DFT results

Q: What does PBE give for hexagonal S₃SnSr in P6₃mc?
A: The lowest zone-center optical phonon frequency (negative if imaginary) is -127.3 cm⁻¹.

Q: What does PBEsol give for B1 cadmium(II) sulfide ((001) in-plane biaxial strain of +1.5%)?
A: The strain energy is 3.657 meV/atom and the avg. in-plane stress (+ = tension) is 2.137 GPa.

Q: What does PBEsol give for orthorhombic Ag₃H₄LiNi₂ in Amm2?
A: The DOS near EF (about ±0.2 eV) is 0.255 states/eV per atom.

Task: estimate the PBEsol result for Pb2TeS in R-3m (+1% uniaxial strain along [11-20]).
Answer: ⟨ε⊥⟩ -0.331 %

Task: estimate the LDA result for Ti4FeS8 in C2/m (at 2.5 GPa).
Answer: DOS near EF (about ±0.4 eV) 0.508 states/eV per atom

Task: estimate the PBE result for tetragonal Ag₂LaLi in P4/mmm (remark: without LO-TO splitting).
Answer: highest-frequency Γ mode without LO–TO splitting 204 cm⁻¹

Task: estimate the PET-OMat-S (machine-learned potential) result for tetragonal AlN₂Y in P4/mmm.
Answer: lowest zone-center optical phonon frequency (negative if imaginary) -289.4 cm⁻¹

Task: estimate the r2SCAN result for tetragonal rhodium dioxide in I4₁/amd (remark: doubtful: it includes the strain energy of another functional's geometry).
Answer: E_form -0.76 eV per atom
Measurements on RhO2 (P42/mnm) find a formation enthalpy of -245 kJ/mol (extrapolated from measurements at 850 to 1,050 K, at 298 K, from a solid-state electrochemical cell's emf).

Q: What does MACE-MPA-0+D3(BJ) (machine-learned potential) give for Mg2SnSiO6 in R3?
A: The volume per atom is 10.1 Å^3/atom.

Task: estimate the PET-OMat-S (machine-learned potential) result for trigonal MoN₂Nb in P3̄m1.
Answer: elastic modulus C44 241.8 GPa, ν_VRH 0.249, longitudinal wave speed cL in a polycrystal 8.221 km/s, isotropic aggregate VS 4.751 km/s and Debye characteristic temperature from elastic data 715.6 K

Q: What does PBEsol0 give for orthorhombic F₁₀Pb₃Ti in Pmmm?
A: The calculated bandgap is 4.04 eV.

Task: estimate the GFN1-xTB (tight binding) result for PtPb3Se2Te2 in Pm (remark: doubtful: it relaxed to a cell whose proportions differ from the given one's by over 8%; without LO-TO splitting).
Answer: highest-frequency Γ mode without LO–TO splitting 244 cm⁻¹

Q: What does PBEsol give for GaAl in R-3m?
A: The D_calc is 4.731 g/cc, the nearest-neighbor distance averaged over all atoms is 2.879 Å, the lattice constant a is 2.879 Å, the lattice constant c is 14.19 Å and the minimum distance from Ga to any other atom is 2.879 Å.

Q: What does PBE give for trigonal In₃NSb₂ in P3m1?
A: The DOS near EF (about ±0.2 eV) is 0.237 states/eV per atom.

Task: estimate the PBE+D3(BJ) result for monoclinic Cl₄CuIn in C2/m.
Answer: volume per atom 23.0 Å^3/atom

Task: estimate the PBE result for rhombohedral C₂TaTi in R3m ((0001) in-plane biaxial strain of +1%).
Answer: DOS near EF (about ±0.2 eV) 0.357 states/eV per atom, average vF 4.792 10⁵ m/s, strain energy 2.459 meV/atom and avg. in-plane stress (+ = tension) 2.975 GPa

Task: estimate the HSE03 result for a two-dimensional structure of S₄Sc₂Zn (remark: doubtful: this k-mesh is coarse for a metal).
Answer: workfunction 7.12 eV

Task: estimate the PBE+D3(BJ) result for L12 LuAl3 in Pm-3m.
Answer: average vF 7.022 10⁵ m/s

Q: What does PET-OMat-S (machine-learned potential) give for tetragonal CoIrRu in I4mm?
A: The E_form is 0.07 eV per atom.

Task: estimate the r2SCAN result for monoclinic ordered Pb₄CdS₂.₅Te₂.₅ in Cm.
Answer: conduction-band effective mass 0.28 m₀

Q: What does PET-MAD-S 1.6 (machine-learned potential) give for orthorhombic B₂MoTl₂ in Imm2?
A: The volume per atom is 17.2 Å^3/atom.

Q: What does PBE give for tetragonal FeNi₆Pt in P4/mmm (uniaxial strain ε = +1.5% along [001])?
A: The lattice constant a is 3.587 Å, the lattice constant c is 7.282 Å, the D_calc is 10.69 g/cc, the nearest-neighbor distance averaged over all atoms is 2.510 Å, the shortest Fe–X distance (X in the first shell) is 2.501 Å and the distance from Fe to its farthest first-shell neighbor is 2.536 Å.

Task: estimate the PBEsol result for orthorhombic C₄ErHf in Pmmm ((010) in-plane biaxial strain of +1%).
Answer: distance from Hf to its farthest first-shell neighbor 2.393 Å and strain perpendicular to the (010) plane -0.554 %

Q: What does PBE give for orthorhombic ordered Ba₀.₅Sr₀.₅TiO₃ in Amm2 (+3.6% [010]/[001] shear strain)?
A: The conduction-band effective mass is 0.69 m₀.